Simulation summary

CoP2 [P21/c] | GGA-PBEsol | atomic volume: 12.6 Å³/atom
CaMg2GaN3 [P63mc] | r2SCAN meta-GGA | atomic volume: 12.6 Å³/atom
ZnGeP2S6 [P3] | r2SCAN+D4 | atomic volume: 20.9 Å³/atom
NaN3 [Pmmn] | HSE06 hybrid DFT | atomic volume: 14.1 Å³/atom
ScZr3Cd4 [I4/mmm] | GGA-PBE | atomic volume: 21.9 Å³/atom
YB5C [P4mm] | GGA-PBEsol | atomic volume: 9.4 Å³/atom
CsNaThTe3 [Cmcm] | r2SCAN meta-GGA | atomic volume: 40.4 Å³/atom
Mg2AlTaO6 [R3] | r2SCAN+rVV10 | atomic volume: 10.1 Å³/atom
Ta7Ga [Im-3m] | r2SCAN meta-GGA | atomic volume: 17.6 Å³/atom
Rb2KO(NO2) [I4cm] | r2SCAN+rVV10 | atomic volume: 20.6 Å³/atom
Hg3SO4 [P21/m] | r2SCAN+rVV10 | atomic volume: 18.5 Å³/atom
ScTiIr5P2 [P4/mmm] | GGA-PBEsol | atomic volume: 14.4 Å³/atom
KSn3SbTe5 [Cm] | r2SCAN meta-GGA | atomic volume: 34.5 Å³/atom
SrPd2Al2 [I4/mmm] | r2SCAN meta-GGA | atomic volume: 20.2 Å³/atom
InGaSe2 [R3m] | r2SCAN+rVV10 | atomic volume: 26.8 Å³/atom
BaNb4O5F [P4/mmm] | GGA-PBEsol | atomic volume: 13.1 Å³/atom
CrPSe3 [C2/m] | r2SCAN+rVV10 | atomic volume: 22.2 Å³/atom
AcTc4Sn2 [Cmmm] | r2SCAN meta-GGA | atomic volume: 20.8 Å³/atom
LiBr3·2H2O [P1] | r2SCAN+rVV10 | atomic volume: 15.9 Å³/atom
MgPd6BSb [F-43m] | r2SCAN meta-GGA | atomic volume: 15.0 Å³/atom
Ti3O5F [P4/mmm] | r2SCAN+rVV10 | atomic volume: 10.4 Å³/atom
Li2CrF6 [P42/mnm] | r2SCAN+U | atomic volume: 10.2 Å³/atom [experiment: Li2CrF6 (P21/c): volume 10.38 Å³/atom (diffraction)]
K2NiTe [Cmcm] | r2SCAN+rVV10 | atomic volume: 29.5 Å³/atom
Li3ZrB4H [P-6m2] | r2SCAN meta-GGA | atomic volume: 11.2 Å³/atom
Tl2PdTe3 [P-3m1] | GGA-PBEsol | atomic volume: 27.8 Å³/atom
HfTaB4 [P6/mmm] | r2SCAN+rVV10 | atomic volume: 9.4 Å³/atom
SrPd5 [P6/mmm] | GGA-PBEsol | atomic volume: 18.1 Å³/atom [experiment: volume 18.37 Å³/atom (diffraction)]
Sc3As2S [I4/mmm] | r2SCAN meta-GGA | atomic volume: 19.6 Å³/atom
Th5SbTe4 [I4/m] | r2SCAN meta-GGA | atomic volume: 31.7 Å³/atom
Li3TlCl6 [R3] | r2SCAN+rVV10 | atomic volume: 20.7 Å³/atom
grumiplucite (Bi2HgS4) | r2SCAN meta-GGA | atomic volume: 26.2 Å³/atom [experiment: volume 25.32 Å³/atom (diffraction)]
ScNb4GaSi2 [C2/m] | r2SCAN meta-GGA | atomic volume: 16.9 Å³/atom